Computed values

PBEsol0+SOC predicts that GaAsO3 [R3m] has a lowest optical-branch frequency at the BZ center (negative for an imaginary mode) of 220.9 1/cm. Experimentally, MgAl2O4 (Cmcm) has a bulk modulus of 204 GPa (powder, X-ray diffraction in a helium-loaded diamond anvil cell). SevenNet-l3i5+D3(BJ) (machine-learned potential) predicts that CaTi2O4-type MgAl2O4 has a bulk modulus of 204 GPa. PET-OMat-S (machine-learned potential) predicts that Sr2Zn4Ga3Sn [P-4m2] (+1.2% (110) biaxial strain) has an elastic strain energy of 1.673 meV per atom and a mean in-plane stress σ_∥ (positive = tensile) of 1.008 GPa. rev-vdW-DF2 gives V4S6TeSe [P1] a magnetization M of 0.24 μB per atom. r2SCAN gives Co5Ni3Ag2 [Amm2] an electronic DOS in a window of about ±0.2 eV centered on the Fermi energy of 0.936 states/eV per atom, a spin polarisation of the electronic states near the Fermi level of -71.67 % and a largest on-site spin moment of 1.963 μ_B. PBEsol gives Zn6IrPt [P4/mmm] an electronic DOS in a window of about ±0.2 eV centered on the Fermi energy of 0.278 states/eV per atom. PET-MAD-S 1.6 (machine-learned potential) predicts that MgScPd2 [Cmmm] has a V/N of 17.0 Å³ per atom. rSCAN gives fcc Co (remark: doubtful: it includes the strain energy of another functional's geometry) a relative energy E_rel (reference: Pm-3n structure) of -86.42 meV per atom. PBEsol gives K2AuGaF6 [C2/m] a formation enthalpy of -2.26 eV/atom. HSE06 gives Ba2Sr2PbGeS8 [Pm] a calculated min. direct gap of 2.464 eV. SevenNet-0 (machine-learned potential) gives RuCo2AgCu4 [R-3m] a V/N of 12.8 Å³ per atom. PBEsol gives Pb2ZrSnO6 [P4/mmm] a strong-absorption onset (α = 10 μm⁻¹) of 3.425 eV, a R at 589 nm of 22.60 %, a refractive index n (λ = 589 nm) of 2.812, an extinction coefficient κ (λ = 589 nm) of 0.000, a refractive index n (λ = 193 nm) of 1.996 and an extinction coefficient κ (λ = 193 nm) of 2.145. MACE-MPA-0 (machine-learned potential) predicts that CuAlOSe [P4/nmm] (remark: doubtful: it includes the strain energy of another functional's geometry) has a formation enthalpy of -1.17 eV/atom. PBEsol gives AgPtCuAl5 [P4mm] an electronic DOS in a window of about ±0.2 eV centered on the Fermi energy of 0.294 states/eV per atom. PBEsol+SOC predicts that PbSnCdSe3 [I4mm] (remark: doubtful: it includes the strain energy of another functional's geometry) has a formation enthalpy of -0.42 eV/atom. HSE06+D3(BJ) gives C7H10O5 [P1] (P = 4 GPa) a calculated electronic band gap of 6.40 eV. optB88-vdW gives MgLaYAl [P42/mmc] (remark: doubtful: it includes the strain energy of another functional's geometry) an energy relative to the ordered F-43m structure of 14.77 meV per atom. r2SCAN gives AgCu3 [C2/m] (-1.2% biaxial strain in the (001) plane) an a-axis length of 8.598 Å, a lattice parameter b of 2.641 Å, a unit-cell edge length c of 4.633 Å, a ρ of 9.575 g cm⁻³, an average nearest-neighbor distance ⟨d_NN⟩ of 2.564 Å and a shortest Ag–neighbor distance in the first coordination shell of 2.623 Å. vdW-DF2 gives Cd2Sn2ZnSe5 [R3m] (P = 1.5 GPa) a V/N of 26.3 Å³ per atom. SevenNet-l3i5 (machine-learned potential) predicts that TaTiC [R3m] (remark: without LO-TO splitting) has a top zone-centre optical mode of 653 1/cm. PBEsol+D3 predicts that CaH2 [P42/mnm] (remark: doubtful: it includes the strain energy of another functional's geometry) has a relative energy E_rel (reference: P63/mmc structure) of 139.5 meV per atom. MS-PBEl gives Nb3TaMo4 [P4/mmm] a calculated electronic band gap of 0.00 eV. r2SCAN predicts that CsBi4Te6 [C2/m] ((100) biaxial strain, ε_∥ = +2%, ε_⊥ = 0) has an electron band mass of 0.39 m0. HSE12s predicts that MgV2O4 [Cmcm] (no spin) (remark: doubtful: it includes the strain energy of another functional's geometry) has a ΔE with respect to the FM-initialized state of 1831 meV per V atom. Measurements on unstrained NbPd3 (I4/mmm) find a = 3.87, c = 7.96 Å (diffraction). r2SCAN predicts that D022 NbPd3 [I4/mmm] (+1.5% (110) biaxial strain) has an a-axis length of 3.913 Å, a unit-cell edge length c of 8.149 Å, a ρ of 10.98 g cm⁻³, an average nearest-neighbor distance ⟨d_NN⟩ of 2.730 Å, a shortest Nb–neighbor distance in the first coordination shell of 2.730 Å and a longest Nb–X distance (X = first-shell neighbor) of 2.824 Å. HSE06 predicts that Hf2BAs [Cmcm] has a formation enthalpy of -0.83 eV/atom. HSE06 gives MnAl2SnO6 [R3] a calculated electronic band gap of 3.06 eV. rVV10 gives C3H12AlN [R3m] (remark: doubtful) a hole conductivity effective mass (directional harmonic mean) of 3.079 m0. PBEsol gives ordered Ba0.5Sr0.5MgAg [Cmcm] a formation enthalpy of -0.20 eV/atom. MN12-SX gives LaAuO2 [Pnnm] ((010) biaxial strain, ε_∥ = +1.5%, ε_⊥ = 0) a calculated min. direct gap of 3.533 eV. PBEsol gives La2Pt4InCd3 [P-4m2] (remark: doubtful) an electronic DOS in a window of about ±0.2 eV centered on the Fermi energy of 0.547 states/eV per atom. r2SCAN gives CaRuCuSi2 [F222] (I-4m2 order) an electronic DOS in a window of about ±0.4 eV centered on the Fermi energy of 0.514 states/eV per atom.